Simulation summary

compound  symmetry  case  theory  remark  result  expt.
BiCs2F6Tl  No. 225  -  DFT (LDA)  -  calculated smallest direct gap 2.288 eV  -
WMo2VSe8  Pmm2  -  GFN1-xTB (tight binding)  doubtful: it relaxed to a cell whose proportions differ from the given one's by over 8%  density of states within about 0.4 eV of the Fermi level 0.456 states/eV per atom  -
CCrNTi  No. 8  -  PET-OMat-S (machine-learned potential)  -  bulk modulus 221 GPa  -
CaSi2  No. 164  using the BaSi2 cell parameters  PET-OMat-S (machine-learned potential)  -  lowest optical phonon at the zone centre (negative if imaginary) 124.7 cm⁻¹  -
HScTe3Zn2  No. 187  -  PET-MAD-S 1.6 (machine-learned potential)  -  lowest optical phonon at the zone centre (negative if imaginary) 49.53 cm⁻¹  -
MoNiSe6Sr2  No. 225  -  DFT-PBEsol  -  formation energy -0.7 eV per atom  -
AlGa5N6  No. 156  -  DFT-PBE  -  volume 12 Å³ per atom  -
AlB2As3  Fmm2  -  rev-vdW-DF2  -  volume 22 Å³ per atom  -
In2N5Y3  No. 166  -  DFT-r2SCAN  -  formation energy -1.2 eV per atom  -
ordered SrHf0.5Zr0.5O3  No. 25  at 9 GPa  PET-OMat-S (machine-learned potential)  -  volume 14 Å³ per atom  -
4H-CSi  -  -  DFT-PBE  -  static dielectric constant 11  static permittivity 10 (4H)
PbB2SiO6  R-3  on the lattice of PbB2GeO6  DFT-PBE  doubtful  hole mass (harmonic mean over directions) 2.002 m_e  -
ordered Ge1.5Si1.5N4  No. 166  -  DFT-PBEsol  -  volume 9 Å³ per atom  -
MgO2  No. 166  shear strain of +5.4% between the [1-100] and [0001] directions  GW (G0W0@LDA)  -  calculated band gap 5.2 eV  MgO2 (Pa-3): optical gap 4.41 eV (nanostructure, UV-Vis absorption)
GaPSe3  No. 148  -  DFT-r2SCAN  -  density of states within about 0.2 eV of the Fermi level 0.416 states/eV per atom  -
Mo4Ru  No. 139  at 1.5 GPa  DFT-PBE  -  lattice constant a 2.704 Å; lattice constant c 21.28 Å; density 10.35 g/cm³; mean distance to the nearest neighbour 2.704 Å; shortest distance from Ru to its first shell of neighbours 2.704 Å; longest distance from Ru to its first shell of neighbours 2.717 Å  -
CrPtS4  No. 10  (100) plane strained biaxially by +1%  vdW-DF-cx  -  density of states within about 0.2 eV of the Fermi level 0.441 states/eV per atom; spin polarisation near the Fermi level 37.59 %; largest spin moment on one atom 2.732 μB  -
tetrataenite (FeNi)  -  uniaxial strain ε = +0.75% along [001]  PET-OMat-S (machine-learned potential)  -  energy relative to the unstrained cell 0.341 meV/atom; uniaxial stress, positive in tension 1.296 GPa  -
Ba3O9Ti2Zr  No. 123  (001) plane strained biaxially by +0.5%  rigid-ion Morse (force field)  -  energy relative to the unstrained cell 0.614 meV/atom; mean in-plane stress, positive in tension 1.445 GPa  -
damiaoite (In2Pt)  -  (001) plane strained biaxially by -2%  DFT-PBEsol  -  lowest optical phonon at the zone centre (negative if imaginary) 131.1 cm⁻¹  -
Li3O4V  No. 31  uniaxial strain ε = -1.6% along [010]  DFT-PBE  -  lattice constant a 6.383 Å; lattice constant b 5.385 Å; lattice constant c 5.023 Å; density 2.611 g/cm³; mean distance to the nearest neighbour 1.819 Å; shortest distance from V to its first shell of neighbours 1.726 Å  Li3O4V (Pmn21): a = 6.326, b = 5.446, c = 4.947 Å (diffraction, on the paper's own axes)
BaSrTi2O6  P4/mmm  -  HSEsol  -  calculated smallest direct gap 3.195 eV  BaSrTi2O6 (alloy, Pm-3m): smallest direct gap 3.96 eV (film, optical transmittance)
GaIn2Te3  No. 71  -  DFT-PBE  -  volume 29 Å³ per atom  -
anatase HfO2  I41/amd  -  DFT-PBE  -  hole mass (harmonic mean over directions) 1.075 m_e  -
PtSe2Te2Ti  No. 164  -  DFT (LDA)  -  net magnetic moment 0.0 μB per atom  -
Cu2LiP2  No. 139  uniaxial strain ε = -1.2% along [001]  DFT-PBE  doubtful  mean transverse strain 0.265 %  -
ordered AlP0.5As0.5  No. 8  -  PET-OMat-S (machine-learned potential)  without LO-TO splitting  highest zone-center phonon frequency 424 cm⁻¹  -
AgAuTe  No. 63  -  TPSS  doubtful: it includes the strain energy of another functional's geometry  formation energy 0.1 eV per atom  -
BaO6PbSrZr  No. 216  -  DFT-PBEsol  -  formation energy -2.6 eV per atom  -
CuTi  No. 166  -  DFT (LDA)  doubtful: it includes the strain energy of another functional's geometry  formation energy 0.1 eV per atom  CuTi (P4/nmm): formation enthalpy -22.2 kJ/mol (powder, calorimetry)
Ag3Au3Sn2  No. 6  -  revPBE  -  calculated band gap 0.0 eV  -
B8CrMo  No. 12  -  PET-OMat-S (machine-learned potential)  -  formation energy -0.2 eV per atom  -